Simulation summary

compound & space group & system & theory & remark & minimum direct G0W0 band gap (r2SCAN starting point) [eV] & minimum direct gap minus fundamental gap from G0W0 on top of r2SCAN [eV] & measured \\
\hline
Tb$_{2}$OBr$_{3}$ & C2/m & start: r²SCAN & G0W0@r2SCAN & 4f levels left out & 2.12 & 0.17 & - \\
ordered In$_{0.5}$Ga$_{1.5}$O$_{3}$ & R3 & start: r²SCAN & G0W0@r2SCAN & - & 4.54 & 0.17 & In0.5Ga1.5O3 (alloy, monoclinic beta-Ga2O3 type (dominant), C2/m): band gap = 4.55 eV (film) \\